Calculated properties

crystal; symmetry; case; measured; theory; remark; V/N [A^3/atom]
RuAl2; P4/mmm; -; -; r2SCAN-L; -; 16.7
tetragonal Ag4Cu; I4/mmm; -; -; PET-OMat-S (machine-learned potential); -; 16.6
rhombohedral SnGeSeTe; R3m; -; -; DFT (r2SCAN); -; 28.2
Cs2KTlCl6; Fm-3m; -; -; PET-MAD-S 1.6 (machine-learned potential); -; 33.9
fergusonite YTaO4; C2/c; at 4.5 GPa; YTaO4 (P2/c) at ambient pressure: volume = 12.21 Å³/atom (diffraction); DFT-PBEsol; -; 11.8
hexagonal Mg3BN3; P63/mmc; -; volume = 12.46 Å³/atom (diffraction); DFT (r2SCAN); -; 12.3
tetragonal Na2MoOBr5; I4mm; -; -; hybrid DFT (HSE06); not the ground state; 36.2
Ba2AlTaO6; Fm-3m; at 10 GPa; -; PET-OMat-S (machine-learned potential); -; 12.4
tetragonal AlTlBi2; I-42d; -; -; HSE03; -; 36.3
monoclinic HfZrN2Se; C2/m; -; -; r2SCAN+D3(BJ)+SOC; -; 15.0
Ca2La2Ru; P4/mmm; -; -; optB88-vdW; -; 35.1
tetragonal ordered In2.5Ga0.5S4; I-4; at 4 GPa; -; HISS; -; 21.2
orthorhombic ordered Mg0.5Zn0.5S; Pna21; ε_biax = +1% in the (001) plane; -; r2SCAN+D4; -; 21.2
Ba2HgO2Br2; C2/m; -1.2% uniaxial strain along [001]; -; SevenNet-l3i5+D3(BJ) (machine-learned potential); -; 26.7
Sn2HfSiO8; Cmmm; -; -; DFT-PBEsol; -; 11.1
MgPtPd2; P4/mmm; +1% biaxial strain in the (001) plane; -; HSE12s; -; 15.2
cubic PdIn; Pm-3m; ε_biax = +2% in the (111) plane; -; WC; -; 17.6
tetragonal CsF2; I4/mmm; -; -; PET-OMat-S (machine-learned potential); doubtful: it relaxed to a cell whose proportions differ from the given one's by over 8%; 24.5
monoclinic PtSi; C2/m; -; PtSi (Pnma): volume = 14.79 Å³/atom (diffraction); DFT (r2SCAN); -; 16.2
rhombohedral Ba4N2HI; R-3m; -; -; hybrid DFT (HSE06); -; 27.8
tetragonal Si2C3; I-4m2; -; -; DFT (r2SCAN); -; 9.4
tetragonal SrAg2Al2; I4/mmm; -; -; PET-MAD-S 1.6 (machine-learned potential); -; 22.2
monoclinic Ba2CaPbS4; P2/m; -; -; optPBE-vdW; -; 29.2
ScBiOS2; Ima2; -; -; DFT-PBEsol; -; 18.5
cubic CuPdAs; F-43m; -; -; DFT (r2SCAN); -; 16.1
trigonal AgSnGaF6; P312; ε_biax = -2% in the (11-20) plane; -; SevenNet-0 (machine-learned potential); -; 15.8
tetragonal NaCuHgSnSe4; I-4; -; -; hybrid DFT (HSE06); -; 27.7
orthorhombic BaMg2AuAg; Fmm2; -; -; rVV10; -; 26.4
chalcopyrite CuInS2; I-42d; -; volume = 21.04 Å³/atom (diffraction); SOGGA; -; 20.5
SeAs2O6F2; P-3; -; -; rVV10; -; 14.5
cubic LuCu4In; F-43m; ε_biax = +3.6% in the (001) plane; -; rev-vdW-DF2; -; 15.8
LiSrCuCl6; P312; -; -; DFT (r2SCAN); -; 24.0